First-principles data

We ran r2SCAN on Au1 Br6 Cs2 In1 [#225] and found that its volume is 33.8 Å³/atom.
As measured, Fe4N (P-43m) has a volume of 10.89 Å³/atom (diffraction). We ran PBE on gamma′-Fe4N [Pm-3m] and found that its volume is 10.9 Å³/atom.
We ran r2SCAN on Ba2 Cr1 O6 Os1 [#166] and found that its volume is 13.4 Å³/atom.
When F6 Mn1 Pa1 [#225] is calculated with r2SCAN+U, the volume is 20.1 Å³/atom.
When Ca5 Sr4 [#164] is calculated with r2SCAN+rVV10, the volume is 48.3 Å³/atom.
We ran r2SCAN+rVV10 on Ti2Pt2BeSi [Pmc21] (no spin) and found that its volume is 13.9 Å³/atom.
We ran PBE on Al7 Rh6 [#166] and found that its volume is 14.3 Å³/atom.
When sodium metastannate [#12] is calculated with r2SCAN, the volume is 12.0 Å³/atom.
Measurements on MnCr2O4 (Fd-3m) find a volume of 10.72 Å³/atom (diffraction). When manganochromite (manganese(II) chromite) is calculated with r2SCAN+U, the volume is 10.8 Å³/atom.
When BeB2N2 [P63/mmc] is calculated with r2SCAN, the volume is 6.1 Å³/atom.
When Br6 K2 Tc1 [#225] is calculated with r2SCAN, the volume is 31.5 Å³/atom.
In the lab, BaTiO3 (R3m) shows a volume of 12.84 Å³/atom (diffraction). When rhombohedral barium titanium oxide is calculated with r2SCAN, the volume is 13.0 Å³/atom.
We ran r2SCAN on Cu2B2SeS3 [P2221] and found that its volume is 14.7 Å³/atom.
When In1 O6 Sr2 Ta1 (I4/m) is measured, the volume is 13.68 Å³/atom (diffraction). When In1 O6 Sr2 Ta1 [#87] is calculated with r2SCAN, the volume is 13.4 Å³/atom.
We ran r2SCAN on Cu4 Na5 O9 [#12] and found that its volume is 11.5 Å³/atom.
When Cs4 K2 Ni2 O7 [#12] is calculated with r2SCAN+rVV10, the volume is 20.4 Å³/atom.
Experimentally, Cr1 I3 Rb1 (C2) has a volume of 37.65 Å³/atom (diffraction). When Cr1 I3 Rb1 [#62] is calculated with r2SCAN+rVV10, the volume is 35.9 Å³/atom.
When F11 Fe2 Rb7 [#15] is calculated with r2SCAN+U, the volume is 18.9 Å³/atom.
We ran PBE on ThCr2Si2-type BaRu2As2 [I4/mmm] and found that its volume is 21.7 Å³/atom.
As measured, Au1 Y1 (Pm-3m) has a volume of 22.54 Å³/atom (diffraction). When Au1 Y1 [#63] is calculated with r2SCAN, the volume is 23.8 Å³/atom.
We ran r2SCAN on Mn1 P1 Rh1 [#189] and found that its volume is 13.4 Å³/atom.
When CeN (Fm-3m) is measured, the volume is 15.73 Å³/atom (diffraction). When rocksalt cerium mononitride is calculated with LDA, the volume is 15.2 Å³/atom.
When NiHfN [P4/nmm] is calculated with PBE, the volume is 11.8 Å³/atom.
We ran r2SCAN+U on bismuth nickel oxide [#6] and found that its volume is 11.6 Å³/atom.